{"formula": "wolframite-type iron(II) tungstate", "xc": "DFT (PBE)", "density of states within about 0.4 eV of the Fermi level [states/eV per atom]": 0.454, "spin polarisation near the Fermi level [%]": -99.86, "largest spin moment on one atom [μB]": 3.571, "measured": "ordered moment = 4.75 μB (for Fe, 30 K, neutron powder diffraction)"}
{"formula": "TiSnSe4", "sg": "Imma", "xc": "DFT (r2SCAN)", "density of states within about 0.4 eV of the Fermi level [states/eV per atom]": 0.253}
{"formula": "W2NbAl9", "sg": "P-1", "xc": "DFT (r2SCAN)", "density of states within about 0.4 eV of the Fermi level [states/eV per atom]": 0.223}
{"formula": "Pt5Pd3Si8", "sg": "Pm", "xc": "DFT (PBEsol)", "density of states within about 0.4 eV of the Fermi level [states/eV per atom]": 0.254}